DFT results

At the DFT (PBE) level, Sc4InN5 (C2/m) (-1% biaxial strain in the (001) plane) shows a computed bandgap energy of 0.67 eV. At the DFT (PBE) level, Ge$_{2}$Si$_{3}$C$_{3}$Sn$_{2}$ (R3m) (+2.4% (0001) biaxial strain, out-of-plane dimension fixed) shows a computed bandgap energy of 0.00 eV. At the DFT (PBEsol) level, Hg$_{3}$SSe$_{2}$ (P$\bar{3}$m1) shows a computed bandgap energy of 0.00 eV. At the GW (G₀W₀@PBE) level, vacancy-ordered double perovskite Rb2TeCl6 (Fm-3m) (-3.6% biaxial strain in the (001) plane) shows a computed bandgap energy of 4.15 eV. In experiments on unstrained Rb2TeCl6 (Fm-3m), the optical gap is 2.38 eV (300 K, diffuse reflectance). According to HSE06 hybrid DFT, Sn$_{2}$SeCTe$_{5}$ (P3m1) (remark: doubtful: the step to a band edge, which was taken from another method's bands, may not hold here) has a computed bandgap energy of 0.00 eV. According to HSE06 hybrid DFT, SrPbZr2O6 (P4/mmm) (on the lattice of SrPbTi2O6) has a computed bandgap energy of 4.82 eV. According to DFT (PBE), Cd$_{5}$S$_{4}$Se (R3m) has a computed bandgap energy of 0.67 eV. According to DFT (PBE), a sheet of WReS4 (-1% uniaxial strain in its plane, at right angles to a shortest lattice vector) has a computed bandgap energy of 0.00 eV. At the GLLB-SC level, dolomite-type BaB$_{2}$TiO$_{6}$ shows a computed bandgap energy of 4.87 eV. According to GW (G₀W₀@PBE), MoSSe (P6$_{3}$mc) (-0.8% [1$\bar{1}$00] uniaxial strain) (remark: doubtful) has a computed bandgap energy of 0.52 eV. Experiment gives MoSSe (P3m1) an optical gap of 1.78 eV (film, 1 layer, 0 K, photoluminescence of the neutral exciton). According to DFT (PBE), CsPbIBr2 (P4/mmm) (on the lattice of CsPbICl2) has a computed bandgap energy of 1.02 eV. At the DFT (PBE) level, TlBiS$_{2}$ (R$\bar{3}$m) shows a computed bandgap energy of 0.27 eV. In experiments on TlBiS2 (R-3m), the band gap is 0.4 eV. At the AM05 level, YTi$_{2}$Sn$_{2}$Sb (P4mm) (at p = 2 GPa) shows a computed bandgap energy of 0.00 eV. At the HSE06 hybrid DFT level, willemite-II Si3N4 (I-43d) shows a computed bandgap energy of 5.49 eV. Measurements on Si3N4 (amorphous) find a band gap of 5.0 eV (approximate value). At the HSE06@PBE level, Li$_{8}$HfO$_{6}$ (R$\bar{3}$) (+1.6% isotropic strain within the (0001) plane) shows a computed bandgap energy of 7.18 eV. At the PBE0 level, BaAg$_{2}$SnSe$_{4}$ (I222) shows a computed bandgap energy of 1.39 eV. When it is measured, the band gap is 1.42 eV (298 K, diffuse reflectance). At the HSE06@PBE level, Cd$_{4}$Se$_{3}$S (P$\bar{4}$3m) (+0.5% isotropic strain within the (001) plane) shows a computed bandgap energy of 1.36 eV. At the DFT (PBE) level, SnAl (P6$_{3}$/mmc) shows a computed bandgap energy of 0.00 eV. According to PBEsol+SOC, Si2CGe (Pmm2) (+6.75% shear strain between [100] and [001]) has a computed bandgap energy of 0.00 eV. At the revPBE level, half-Heusler MnCoTe shows a computed bandgap energy of 0.00 eV. At the GW (G₀W₀@PBE) level, Sc$_{2}$AlN$_{3}$ (P$\bar{3}$m1) (+3% [1$\bar{1}$00] uniaxial strain) shows a computed bandgap energy of 1.43 eV. According to WC, HfGeO$_{4}$ (I4$_{1}$/a) has a computed bandgap energy of 3.81 eV. According to mBJ, ScBi$_{2}$FeO$_{6}$ (R3) (+2% isotropic strain within the (0001) plane) has a computed bandgap energy of 2.34 eV. At the DFT-LDA level, LiInSe$_{2}$ (I4/mcm) shows a computed bandgap energy of 1.12 eV. When LiInSe2 (Pna21) is measured, the band gap is 2.8 eV (295 K, optical absorption).